- Ac2MgNbO6 in P21/c: r2SCAN meta-GGA formation energy from the elements -3.3 eV per atom
- RbKAuI in R3m: r2SCAN+rVV10 formation energy from the elements -0.9 eV per atom
- La2ZrIrAs2O2 in P-4m2: r2SCAN meta-GGA formation energy from the elements -2.3 eV per atom
- vanadium monoboride (VB) in I41/amd: r2SCAN meta-GGA formation energy from the elements -0.9 eV per atom [experiment: VB (Cmcm): formation enthalpy -138.49 kJ/mol (298 K)]
- calcium metavanadate (CaV2O6) in P-31m: r2SCAN meta-GGA formation energy from the elements -2.7 eV per atom [experiment: CaV2O6 (C2/m): formation enthalpy -2329 kJ/mol (298 K, Kubaschewski's thermochemical tables)]
- YInGa2I6 in R3: r2SCAN+rVV10 formation energy from the elements -0.8 eV per atom
- CoNiAs in P4/nmm: r2SCAN meta-GGA formation energy from the elements -0.1 eV per atom
- La2Pd3PtAl2 in P3m1: r2SCAN meta-GGA formation energy from the elements -1.0 eV per atom